At the PBE level, Zr6Au2Cu in C2/m, No. 12 (+1.2% shear strain between [010] and [100]) shows a density of states within about 0.2 eV of the Fermi energy of 0.589 states/eV per atom, an E_strained − E_unstrained of 0.496 meV/atom and a shear stress τ of 0.624 GPa.
According to PBEsol, CSi3 in Pmma, No. 51 has a density of states within about 0.2 eV of the Fermi energy of 0.137 states/eV per atom.
At the PBEsol level, NiAs-type MoN (+2.25% uniaxial strain along [0001], other dimensions held) shows a density of states within about 0.2 eV of the Fermi energy of 0.504 states/eV per atom, a mean magnitude of the group velocity on the Fermi surface of 6.752 10⁵ m/s and a uniaxial tensile stress (negative in compression) of 17.63 GPa.
According to PBE, TaNb3Bi4 in Pmm2, No. 25 has a density of states within about 0.2 eV of the Fermi energy of 0.308 states/eV per atom.
According to PBEsol, W3Pt in Pm-3m, No. 221 has a density of states within about 0.2 eV of the Fermi energy of 0.741 states/eV per atom, a mean magnitude of the group velocity on the Fermi surface of 6.309 10⁵ m/s, a free-carrier plasma energy averaged over all directions of 7.351 eV and a (ρλ)_avg over directions of 6.060 10⁻¹⁶ Ω m².
According to PBE, Au3CuSn4 in C2/m, No. 12 has a density of states within about 0.2 eV of the Fermi energy of 0.345 states/eV per atom.
According to LAK, fcc Ti has a density of states within about 0.2 eV of the Fermi energy of 1.479 states/eV per atom, a mean magnitude of the group velocity on the Fermi surface of 3.310 10⁵ m/s, a free-carrier plasma energy averaged over all directions of 5.051 eV and a (ρλ)_avg over directions of 7.067 10⁻¹⁶ Ω m². Measurements on Ti (P63/mmc) find a plasma energy of 2.52 eV (Drude fit by eye to infrared optical constants).
At the PBE level, Ti4CN3 in Pmmm, No. 47 shows a density of states within about 0.2 eV of the Fermi energy of 0.391 states/eV per atom.
At the WC level, B2 RuAl in Pm-3m shows a density of states within about 0.2 eV of the Fermi energy of 0.768 states/eV per atom and a mean magnitude of the group velocity on the Fermi surface of 5.721 10⁵ m/s.
At the LDA level, TaW3Si3Ge in Pmm2, No. 25 (-2.4% biaxial strain in the (100) plane, other dimensions held) shows a density of states within about 0.2 eV of the Fermi energy of 0.505 states/eV per atom.
According to PBE, ZrTi3Si4 in Pmm2, No. 25 has a density of states within about 0.2 eV of the Fermi energy of 0.484 states/eV per atom.
According to r2SCAN, YMoSe3 in P3m1 (+2.4% biaxial strain in the (0001) plane) has a density of states within about 0.2 eV of the Fermi energy of 0.352 states/eV per atom, a spin polarization near E_F of -32.13 % and a highest spin moment of any atom of 1.787 Bohr magnetons.